crystal, symmetry, system, measured, method, remark, result
spinel Ti2CuS4, -, biaxially strained by -1% in the (001) plane, "unstrained Ti2CuS4 (Fd-3m): volume 17.89 Å³/atom (293 K, diffraction)", GFN1-xTB (tight binding), -, average volume per atom 17.7 A^3/atom
Cu3Co2, No. 166, biaxially strained by -0.5% in the (0001) plane, -, MEAM (force field), -, average volume per atom 11.6 A^3/atom
Ni2KSe2, No. 139, biaxially strained by +1% in the (001) plane, -, PET-MAD-S 1.6 (machine-learned potential), without LO-TO splitting, highest Γ-point phonon frequency 217 1/cm
GeSi3, No. 115, biaxially strained by +3.6% in the (100) plane, -, Tersoff (force field), -, E_strain 30.20 meV atom⁻¹; average in-plane stress (σxx + σyy)/2 (tensile > 0) 6.178 GPa
Al4PAs3, R3m, -, -, PET-OMAD-S (machine-learned potential), -, B0 71 GPa
ReWTaP3, No. 8, -, -, PET-OMAD-S (machine-learned potential), -, "GH 112.8 GPa; modulus of elasticity (Hill average) 291.4 GPa; ν_VRH 0.292; speed of sound (longitudinal, polycrystalline) 5.577 km s⁻¹; vt (polycrystal) 3.025 km s⁻¹; elastic-constant Debye temperature TD 412.5 K"
SnIn3Cu2Ni2, No. 25, with the lattice vectors of Au2Cu2In3Sn, -, PBE, -, theoretical energy band gap 0.00 eV
NiAs-type PtBi, P63/mmc, -, -, MS2, -, D(E) averaged from about 0.2 eV below to about 0.2 eV above EF 0.468 states/eV per atom; mean Fermi velocity ⟨vF⟩ 8.888 10⁵ m/s
27R-SiC, R3m, -1% uniaxial strain along [1-100], "unstrained SiC (27-layer polytype, R3m): volume 10.34 Å³/atom (diffraction)", MACE-MPA-0 (machine-learned potential), -, average volume per atom 10.5 A^3/atom
ZnO, -, -, electronic permittivity 3.7 (optical frequencies), PBE+D3(BJ), doubtful, average ε∞ 5.274
cubic SrSi2, -, "(001)-plane biaxial strain: +2.25%, cell clamped out of plane", -, PBEsol, -, lowest ω_opt(Γ) (< 0 if imaginary) 57.17 1/cm
La2OSe2, No. 14, biaxially strained by +1.6% in the (001) plane, -, PBEsol, -, E_strain 4.517 meV atom⁻¹; average in-plane stress (σxx + σyy)/2 (tensile > 0) 1.910 GPa
tetragonal Pt2Si, -, at 2.5 gigapascals, Pt2Si (I4/mmm) at ambient pressure: volume 15.49 Å³/atom (diffraction), r2SCAN, -, average volume per atom 15.3 A^3/atom
NbVO4, No. 65, biaxially strained by +2% in the (001) plane, -, r2SCAN, -, average volume per atom 11.3 A^3/atom
AlRbSiO4, No. 173, -, -, SevenNet-l3i5 (machine-learned potential), -, B0 62 GPa
MnBaO3, No. 160, biaxially strained by +1.5% in the (0001) plane, -, PBEsol, -, magnetic moment per atom 0.20 μB per atom